* B2 ZrRu (space group Pm-3m): PBE heat of formation -0.65 eV per atom; vs observed: formation enthalpy = -150 kJ/mol (calorimetry)
* PbSnCO (space group P3m1): LDA heat of formation 0.01 eV per atom
* tetragonal NaInO (space group No. 123): PBE mean atomic volume 17.6 Å³/atom
* TlSe-type GaInSe2: r2SCAN heat of formation -0.59 eV per atom
* cubic GeTiO4 (space group No. 216): LDA me* 4.27 m0
* monoclinic Ti4SSe4Te3 (space group No. 6): rVV10 DOS near EF (about ±0.4 eV) 0.631 states/eV per atom
* orthorhombic Nb3HfO8 (space group No. 47), under biaxial strain of +0.8% in the (001) plane: r2SCAN largest Hf–ligand distance in the first coordination shell 2.068 Å, ε⊥ (normal to the (001) plane) -0.402 %
* monoclinic SnWS4 (space group No. 10): HSE06 calculated VBM–CBM gap 0.00 eV
* Ta2SiGe (space group Pmm2), +1.5% uniaxial strain along [010], other dimensions held: PBE DOS near EF (about ±0.2 eV) 0.366 states/eV per atom, average electron speed at the Fermi level 6.805 10⁵ m/s
* orthorhombic CoNbSi2 (space group No. 47), at the lattice parameters of HfCoSi2: r2SCAN net magnetization 0.29 μ_B/atom
* BaCaZr2O6 (space group Amm2): RPBE calculated smallest direct gap 3.785 eV
* ZnTiO3 (space group Pm-3m), at 8 GPa: PET-OMAD-S (machine-learned potential) (remark: without LO-TO splitting) ω_max(Γ) 686 1/cm
* orthorhombic Al2GaSr2Ge (space group No. 25): PET-OMat-S (machine-learned potential) mean atomic volume 26.5 Å³/atom
* monoclinic Si2CO6 (space group No. 5), uniaxially strained by -2.4% along [010]: PBE+D3 calculated smallest direct gap 6.758 eV
* trigonal BiYTe2 (space group No. 156), +1.8% shear deformation between [1-100] and [0001]: PBE+D3(BJ) mean distance to the closest neighbouring atom 3.043 Å, shortest Te–X distance (X in the first shell) 2.964 Å, largest Te–ligand distance in the first coordination shell 3.355 Å
* orthorhombic ZnCdNiFe (space group No. 25): PBE net magnetization 0.74 μ_B/atom
* trigonal ZnGeN2 (space group No. 156), at the lattice parameters of ZnSiN2: PBE lowest optical-branch frequency at the BZ center (negative for an imaginary mode) 105.7 1/cm
* rhombohedral Sn2Au3Co3 (space group No. 160), pressurized to 2 GPa: optB88-vdW net magnetization 0.45 μ_B/atom
* rhombohedral PtSn3S8 (space group No. 166), under biaxial strain of +0.8% in the (0001) plane: PET-OMAD-S (machine-learned potential) total energy per atom referenced to zero strain 0.704 meV per atom, half-trace of the in-plane stress tensor (compression negative) 0.614 GPa
* rhombohedral NbNaN2 (space group No. 166), uniaxially strained by +1% along [1-100]: PBE0@PBE calculated VBM–CBM gap 2.70 eV
* trigonal Sn3CuAu2 (space group No. 164), uniaxially strained by -0.75% along [0001]: PBEsol a 4.277 Å, c 15.92 Å, density 10.71 g cm⁻³, mean distance to the closest neighbouring atom 2.693 Å, shortest Au–X distance (X in the first shell) 2.572 Å, largest Au–ligand distance in the first coordination shell 2.842 Å
* W2Se3S (space group Cm), +3% biaxial strain in the (100) plane: PBE+D3(BJ) (remark: doubtful) me* 0.46 m0
* cubic perovskite SrFeO3 (space group Pm-3m): vdW-DF-C09 calculated VBM–CBM gap 0.00 eV; vs observed: SrFeO3 (Pm-3m): band gap = 0.0 eV (film, ellipsometry)
* rhombohedral Nb4TaN5 (space group No. 166): PET-OMat-S (machine-learned potential) (remark: without LO-TO splitting) ω_max(Γ) 520 1/cm